Simulation summary

Crystal; Symmetry; Case; Method; Remark; Result; measured
MgO₂; Pa3̄; -2% biaxial strain in the (001) plane; HSE06 hybrid DFT; -; calculated direct band gap 6.352 eV; MgO2 (Pa-3): optical gap 4.41 eV (nanostructure, UV-Vis absorption)
Al₅GaAs₆; Pmm2; -; GFN1-xTB (tight binding); -; volume 22 Å^3/atom; -
AlPdCaSi₂; I4̄m2; -; DFT (PBEsol); -; "elastic modulus C33 220.8 GPa; elastic modulus C44 64.22 GPa; Poisson's ratio (Voigt–Reuss–Hill average) 0.266; longitudinal sound velocity vl (polycrystalline) 6.333 km s⁻¹; polycrystalline transverse sound velocity 3.577 km s⁻¹; Debye temperature (elastic) 458.7 K"; -
SrS3; P-421m; -; BEEF-vdW; -; bulk modulus B 35 GPa; -
4Hb-TaS₂; -; -; WC; -; calculated bandgap energy 0.0 eV; -
GaAgO₂; I4̄2d; -; SevenNet-0 (machine-learned potential); doubtful: the cell is unstable against strain in DFT; "modulus of rigidity (Hill average) 15.70 GPa; Young's modulus (Voigt–Reuss–Hill average) 44.78 GPa; elastic modulus C11 131.1 GPa; elastic modulus C12 108.9 GPa; elastic modulus C13 89.25 GPa; elastic modulus C33 99.52 GPa"; -
Zn₂Mg₃Ag; Amm2; -; DFT-LDA; -; "DOS within ~0.4 eV of EF 0.249 states/eV per atom; mixing energy relative to AgZn₅ and AgMg₅ in the P6̄2m structure -25.01 meV atom⁻¹"; -
SnGe₂STe₂; P3m1; -; PET-OMAD-S (machine-learned potential); -; "frequency of the lowest Γ-point optical mode (negative values denote imaginary frequencies) 57.54 cm⁻¹; directionally averaged lattice thermal conductivity κL at 300 K 1.516 W/mK; lattice thermal conductivity perpendicular to the c axis at 300 K 1.589 W/mK; lattice thermal conductivity in the c direction at 300 K 1.371 W/mK; Tr(κL)/3 at 300 K with zero isotopic mass variance 1.526 W/mK"; -
NiRuBaO₆; P312; -; PBEsol+DMFT; -; "largest long-lived d-shell local moment in the paramagnetic state 1.102 Bohr magnetons; largest equal-time local magnetic moment of any d shell 1.930 Bohr magnetons"; -
ScYNaKS₄; P2/m; -; r2SCAN meta-GGA; -; calculated bandgap energy 2.3 eV; -
Ga₂Ti₄CN; P3̄m1; -; HSE06 hybrid DFT; doubtful: it includes the strain energy of another functional's geometry; ΔHf -1.1 eV/atom; -
NiLaCa₂Ba; P4/mmm; -; HISS; -; "DOS within ~0.4 eV of EF 0.692 states/eV per atom; highest Γ-point phonon frequency of the simulation cell 173.0 cm⁻¹"; -
PdAs₂; C2/c; -; HSE06 hybrid DFT; -; calculated bandgap energy 0.8 eV; -
ZnSrSb; C2/m; -; r2SCAN meta-GGA; -; ΔHf -0.8 eV/atom; -
AlIn₃Zn₂O₈; R3̄m; -; DFT (PBEsol); -; "modulus of rigidity (Hill average) 67.91 GPa; Young's modulus (Voigt–Reuss–Hill average) 178.0 GPa; elastic modulus C11 251.7 GPa; elastic modulus C12 114.5 GPa; elastic modulus C13 101.5 GPa"; -
ordered LaP₀.₅As₀.₅; R3̄m; -; DFT (PBEsol); -; bulk modulus B 75 GPa; -
Al₅P₂AsSb₂; R3m; -; DFT (PBEsol); -; calculated bandgap energy 0.4 eV; -
TiNbMoCu; F-43m; -0.5% biaxial strain in the (001) plane; DFT (PBEsol); without LO-TO splitting; ω_max(Γ) 239 cm⁻¹; -
La2InAl; Fm-3m; -; DFT (PBEsol); -; bulk modulus B 55 GPa; -
Rh₂Mo; P6₃/mmc; -; HSE06 hybrid DFT; -; frequency of the lowest Γ-point optical mode (negative values denote imaginary frequencies) 101.0 cm⁻¹; -
Ge₂ScSbSe₅; R3m; -; r2SCAN+rVV10; -; bulk modulus B 32 GPa; -
RbIBr₂; P6₃/mmc; -; HSE06 hybrid DFT; -; ΔHf -1.1 eV/atom; -
GaAl2As3; C2221; -; GFN1-xTB (tight binding); -; frequency of the lowest Γ-point optical mode (negative values denote imaginary frequencies) 54.39 cm⁻¹; -
Mg4Te7O; R3; -; r2SCAN meta-GGA; -; "calculated density 5.151 g/cc; average nearest-neighbor distance ⟨dNN⟩ 2.507 Å; unit cell dimension a 9.779 Å; unit-cell parameter c 11.76 Å; mean shortest distance from O to any other atom 2.071 Å; mean shortest distance from Te to any other atom 2.697 Å"; -
EuRhGa; P4/nmm; -; DFT (PBEsol); -; bulk modulus B 61 GPa; -
Tl₂Zn₅S₈; I4̄m2; -; DFT (PBEsol); without LO-TO splitting; ω_max(Γ) 319 cm⁻¹; -
NiRhCaSi₂; I4̄m2; -; r2SCAN meta-GGA; -; DOS within ~0.2 eV of EF 0.546 states/eV per atom; -
CrVO4-type InPO₄; -; -; PBE0; -; calculated bandgap energy 5.2 eV; band gap 3.8 eV
Fe3CoMn2; P4/mmm; at 5 GPa; PBEsol+DMFT; -; "largest long-lived d-shell local moment in the paramagnetic state 0.720 Bohr magnetons; largest equal-time local magnetic moment of any d shell 2.123 Bohr magnetons; quasiparticle mass renormalization 1.842"; -
LiNbO3-type PbZnO₃; -; -; MACE-MPA-0 (machine-learned potential); -; volume 13 Å^3/atom; -
SnSi₂Ge₃; Imm2; -; v2-sregTM; -; CBM effective mass 0.27 mₑ; -
Au2HPS4; P1; +3% biaxial strain in the (001) plane, other dimensions held; HSE06 hybrid DFT; -; calculated direct band gap 3.357 eV; -